DFT results

N4TaW3 (Amm2, orthorhombic) was studied in PET-OMAD-S (machine-learned potential), where its volume equals 10.2 Å³/atom.
Within PET-OMat-S (machine-learned potential), LiSiSr (P63/mmc, hexagonal) is found to have a volume of 24.9 Å³/atom.
wurtzite MgTe (P63mc) (-3% uniaxial strain along [11-20]) was studied in DFT (PBEsol), where its volume equals 33.0 Å³/atom. Measurements on unstrained MgTe (P63mc) find a volume of 33.00 Å³/atom (diffraction).
Bi2CuO6Ru (R3, rhombohedral) was studied in HISS (remark: not the ground state; doubtful), where its volume equals 13.4 Å³/atom.
ordered In0.25Ga0.75N (Amm2, orthorhombic) ((001) plane strained biaxially by +2%) was studied in PET-OMAD-S (machine-learned potential), where its volume equals 12.6 Å³/atom.
Be2MgSSe3Zn (Cm, monoclinic) was studied in mBEEF, where its volume equals 19.8 Å³/atom.
Bi2O2Te (I4/mmm, tetragonal) was studied in r²SCAN+D3(BJ), where its volume equals 20.0 Å³/atom.
Within DFT (r2SCAN), Ge3Hf3N8 (R-3m, rhombohedral) is found to have a volume of 11.7 Å³/atom.
GeSi2 (I-4m2, tetragonal) (uniaxial [001] strain of -1.2%) was studied in DFT (r2SCAN), where its volume equals 20.8 Å³/atom.
Ge6SiC (R3m) (-0.5% uniaxial strain along [0001]) was studied in HISS, where its volume equals 19.2 Å³/atom.
Ta5W (P4/mmm) was studied in DFT (PBEsol), where its volume equals 17.3 Å³/atom.
Within HISS, TaNbFe (Imma) is found to have a volume of 15.4 Å³/atom.
Within MACE-MPA-0 (machine-learned potential), MgSe2Sn4Te3 (R3m, rhombohedral) is found to have a volume of 29.7 Å³/atom.
Within DFT (PBEsol), Ag2PdY3 (P-3m1, trigonal) is found to have a volume of 22.2 Å³/atom.
GaAl3P2Bi2 (R3m) (+1.5% biaxial strain in the (0001) plane) was studied in MACE-MPA-0 (machine-learned potential), where its volume equals 26.8 Å³/atom.
Within SevenNet-0 (machine-learned potential), SnPbGe3Si3 (Pm) (-1.6% biaxial strain in the (001) plane) is found to have a volume of 25.7 Å³/atom.
AlW2 (I4/mcm, tetragonal) was studied in DFT (PBEsol), where its volume equals 15.1 Å³/atom.
Mg2SrY (Fm-3m, cubic) was studied in TPSS, where its volume equals 31.2 Å³/atom.
Within SCAN+rVV10, AlCTa2 MAX phase ((10-10) plane strained biaxially by -2.4%) is found to have a volume of 13.6 Å³/atom.
AlAuTi (F-43m, cubic) was studied in rSCAN, where its volume equals 18.6 Å³/atom.
Within PET-OMAD-S (machine-learned potential), Si2V3W (Fmm2, orthorhombic) is found to have a volume of 13.2 Å³/atom.
CdLa3O (Pm-3m) (-1% uniaxial strain along [110]) was studied in OFR2, where its volume equals 25.3 Å³/atom.
AuLiO2 (Cmcm, orthorhombic) was studied in DFT (r2SCAN), where its volume equals 12.4 Å³/atom.
Within PET-OMAD-S (machine-learned potential), Ge3SiTiW (C2, monoclinic) is found to have a volume of 14.7 Å³/atom.
CuHf2Ru (Fm-3m, cubic) (uniaxial [110] strain of +0.8%) was studied in PET-OMAD-S (machine-learned potential), where its volume equals 16.6 Å³/atom.
AuF2 (Cmce, orthorhombic) (uniaxial [001] strain of -1%) was studied in r²SCAN+D3(BJ), where its volume equals 15.1 Å³/atom.
La3YSc4Sb4 (I4mm) was studied in PET-MAD-S 1.6 (machine-learned potential), where its volume equals 27.7 Å³/atom.
Al8NP7 (P-4m2, tetragonal) (at 6 gigapascals) was studied in MS1, where its volume equals 18.0 Å³/atom.
Al2S3 (C2/m, monoclinic) was studied in DFT (LDA), where its volume equals 18.2 Å³/atom.
AuCdNi2 (P4/mmm, tetragonal) (uniaxial [100] strain of -1%) was studied in r²SCAN+SOC, where its volume equals 14.2 Å³/atom.
Pt2Si (P-62m, hexagonal) was studied in SG4, where its volume equals 14.3 Å³/atom. Measurements on Pt2Si (I4/mmm) find a volume of 15.49 Å³/atom (diffraction).
Pb3Se2SnTe2 (Fmm2, orthorhombic) was studied in hybrid DFT (HSE06), where its volume equals 32.3 Å³/atom.